Within PBEsol+DMFT at 600 K, paramagnetic, 1T-Li2MnO2 is found to have a max. local √⟨m_z²⟩ (DMFT) of 4.86 Bohr magnetons, a largest persistent on-site moment along one axis in the paramagnetic DMFT solution of 4.85 Bohr magnetons and an Eg (DMFT, paramagnetic) of 4.8 eV. Within r2SCAN+DMFT at 600 K, paramagnetic, Ba2 O4 V1 in P21/c, No. 14 is found to have a max. local √⟨m_z²⟩ (DMFT) of 1.54 Bohr magnetons and a largest persistent on-site moment along one axis in the paramagnetic DMFT solution of 0.94 Bohr magnetons. ZnCoSi2O6 in C2/c was studied in PBEsol+DMFT at 600 K, paramagnetic, where its max. local √⟨m_z²⟩ (DMFT) equals 2.91 Bohr magnetons, its largest persistent on-site moment along one axis in the paramagnetic DMFT solution equals 2.89 Bohr magnetons and its DMFT band gap in the paramagnetic phase equals 4.43 eV. Hf1 O9 V3 in Cc, No. 9 was studied in PBEsol+DMFT at 600 K, paramagnetic, where its max. local √⟨m_z²⟩ (DMFT) equals 1.58 Bohr magnetons, its largest persistent on-site moment along one axis in the paramagnetic DMFT solution equals 0.85 Bohr magnetons and its DMFT band gap in the paramagnetic phase equals 0.48 eV. Within PBEsol+DMFT at 600 K, paramagnetic, Ca2 O7 Ru2 in Fd-3m, No. 227 is found to have a max. local √⟨m_z²⟩ (DMFT) of 2.46 Bohr magnetons, a largest persistent on-site moment along one axis in the paramagnetic DMFT solution of 2.06 Bohr magnetons and a DMFT band gap in the paramagnetic phase of 0.0 eV. Within PBEsol+DMFT at 600 K, paramagnetic, YMn2O5 in Pbam is found to have a max. local √⟨m_z²⟩ (DMFT) of 3.96 Bohr magnetons, a largest persistent on-site moment along one axis in the paramagnetic DMFT solution of 3.87 Bohr magnetons and a DMFT band gap in the paramagnetic phase of 2.0 eV. In the lab, it shows an optical gap of 1.21 eV. Within PBEsol+DMFT at 600 K, paramagnetic, Na2 O9 Ti4 in C2/m, No. 12 is found to have a max. local √⟨m_z²⟩ (DMFT) of 1.20 Bohr magnetons and a largest persistent on-site moment along one axis in the paramagnetic DMFT solution of 0.00 Bohr magnetons. Cs6 F16 Ni5 in Cmce, No. 64 was studied in r2SCAN+DMFT at 600 K, paramagnetic, where its max. local √⟨m_z²⟩ (DMFT) equals 1.95 Bohr magnetons, its largest persistent on-site moment along one axis in the paramagnetic DMFT solution equals 1.94 Bohr magnetons and its DMFT band gap in the paramagnetic phase equals 7.95 eV. Within PBEsol+DMFT at 600 K, paramagnetic, Fe2 O5 Sr2 in Fmmm, No. 69 is found to have a max. local √⟨m_z²⟩ (DMFT) of 4.71 Bohr magnetons, a largest persistent on-site moment along one axis in the paramagnetic DMFT solution of 4.70 Bohr magnetons and a DMFT band gap in the paramagnetic phase of 2.2 eV. In the lab, Fe2 O5 Sr2 (Ima2) shows a band gap of 2.0 eV (film, optical transmission edge). Within PBEsol+DMFT at 600 K, paramagnetic, MnO2 in I4/m is found to have a max. local √⟨m_z²⟩ (DMFT) of 3.13 Bohr magnetons, a largest persistent on-site moment along one axis in the paramagnetic DMFT solution of 2.93 Bohr magnetons and a DMFT band gap in the paramagnetic phase of 1.98 eV. Experimentally, it has a band gap of 1.3 eV (α). Within r2SCAN+DMFT at 600 K, paramagnetic, Ni1 O4 Te1 in P21/c, No. 14 is found to have a max. local √⟨m_z²⟩ (DMFT) of 1.91 Bohr magnetons, a largest persistent on-site moment along one axis in the paramagnetic DMFT solution of 1.87 Bohr magnetons and a DMFT band gap in the paramagnetic phase of 2.2 eV. Within r2SCAN+DMFT at 600 K, paramagnetic, pseudobrookite CoTi2O5 is found to have a max. local √⟨m_z²⟩ (DMFT) of 2.87 Bohr magnetons, a largest persistent on-site moment along one axis in the paramagnetic DMFT solution of 2.84 Bohr magnetons and a DMFT band gap in the paramagnetic phase of 2.68 eV. Within PBEsol+DMFT at 600 K, paramagnetic, Fe1 O3 Ti1 in Cc, No. 9 is found to have a max. local √⟨m_z²⟩ (DMFT) of 3.86 Bohr magnetons and a largest persistent on-site moment along one axis in the paramagnetic DMFT solution of 3.80 Bohr magnetons. Cs2 F5 Mn1 in P4/mmm, No. 123 was studied in r2SCAN+DMFT at 600 K, paramagnetic, where its max. local √⟨m_z²⟩ (DMFT) equals 3.96 Bohr magnetons, its largest persistent on-site moment along one axis in the paramagnetic DMFT solution equals 3.91 Bohr magnetons and its DMFT band gap in the paramagnetic phase equals 2.74 eV. Within r2SCAN+DMFT at 600 K, paramagnetic, Ni4 O8 Sr1 in R-3m, No. 166 is found to have a max. local √⟨m_z²⟩ (DMFT) of 1.84 Bohr magnetons and a largest persistent on-site moment along one axis in the paramagnetic DMFT solution of 1.78 Bohr magnetons.